DFT (r2SCAN) gives cubic PbVO3 (Pm-3m) (at 12 GPa) (remark: doubtful) a magnetic moment per atom of 0.20 μ_B/atom.
DFT (r2SCAN) predicts that AlNbO₄ (Cmmm) has a volume of 10.3 Å³ per atom.
LAK predicts that cubic KNbO₃ has a computed E_gap of 2.02 eV.
vdW-DF predicts that B₂NP (P6̄m2) has a computed direct band gap of 0.280 eV.
DFT (PBE) predicts that TiMoN2 (P-3m1) has a mean density of states in a window of roughly ±0.4 eV centred on E_F of 0.400 states/eV per atom.
GLLB-SC predicts that ordered Mo₀.₅W₀.₅S₂ (P6̄m2) (+1.6% biaxial strain in the (0001) plane, other dimensions held) has a harmonic mean of the directional hole effective masses of 0.719 m0.
PW91 gives HfTaC₂ (P4/mmm) a volume of 11.9 Å³ per atom.
PBE+U gives Cs₂KMnF₇ (P4/mbm) an a-axis length of 8.398 angstrom and a c of 6.287 angstrom.
PET-OMat-S+D3(BJ) (machine-learned potential) predicts that ordered In₀.₂₅Ga₀.₇₅Se (P3m1) has a lowest optical phonon frequency at Γ (imaginary shown as negative) of 20.28 cm-1.
DFT (PBEsol) gives Li₂CdSiO₄ (C2/m) (+1.2% biaxial strain in the (001) plane) a volume of 9.8 Å³ per atom. When unstrained Li2CdSiO4 (Pnma) is measured, the volume is 11.11 Å³/atom (diffraction).
vdW-DF-C09 gives Ge₂V₂Te₅ (P3̄m1) (P-3m1 order with 29% unlike pairs) a largest local magnetic moment (spin contribution) of 2.364 Bohr magnetons.
DFT (PBEsol) predicts that GaNO₄ (I4̄) has a ρ of 3.693 g cm⁻³, an average nearest-neighbour interatomic distance of 1.460 angstrom, an a-axis length of 4.535 angstrom, a c of 6.460 angstrom and an average distance from the Ga site to its 4 nearest neighbors of 1.870 angstrom.